{"compound": "KB3S5", "space_group": "P1", "method": "PBEsol", "energy of formation [eV per atom]": -0.65}
{"compound": "tetragonal scheelite NbLuO4", "system": "+0.5% biaxial strain in the (001) plane", "method": "r2SCAN", "volume [Å³ per atom]": 12.0}
{"compound": "zinc-blende InSb", "space_group": "F-43m", "system": "+3% biaxial strain in the (111) plane", "method": "LDA", "volume [Å³ per atom]": 35.1, "lab value": "unstrained InSb (F-43m): volume = 34.12 Å³/atom (diffraction)"}
{"compound": "SrCu2O2", "space_group": "I41/amd", "system": "+0.8% uniaxial strain along [110]", "method": "r2SCAN", "lowest optical phonon at the zone centre (negative if imaginary) [cm⁻¹]": 56.70, "mean electronic relative permittivity": 5.552, "long-wavelength refractive index (mean over directions)": 2.356}
{"compound": "FeC2N2S2", "space_group": "C2/m", "system": "+1.5% uniaxial strain along [100]", "method": "r2SCAN+rVV10", "remark": "not the ground state", "volume [Å³ per atom]": 16.6, "lab value": "unstrained FeC2N2S2 (C2/m): volume = 16.92 Å³/atom (10 K, diffraction)"}
{"compound": "ZnSiO3", "space_group": "P-1", "method": "HSE06", "bulk modulus [GPa]": 79, "lab value": "ZnSiO3 (ilmenite): bulk modulus = 216 GPa (K' assumed 4, static compression XRD)"}
{"compound": "PtPdCr6N2", "space_group": "Fm-3m", "system": "+2.25% shear strain between [001] and [110]", "method": "PBEsol", "remark": "doubtful", "spin polarisation near the Fermi level [%]": 5.11, "shear stress [GPa]": 3.073}
{"compound": "Mo3V", "space_group": "Immm", "method": "PBEsol", "volume [Å³ per atom]": 14.7}